DFT results

SnTe (space group Pnma), -0.5% uniaxial strain along [010]; BEEF-vdW; cell volume per atom 35.5 A^3/atom; vs measured: unstrained SnTe (Fm-3m): volume = 31.45 Å³/atom (diffraction)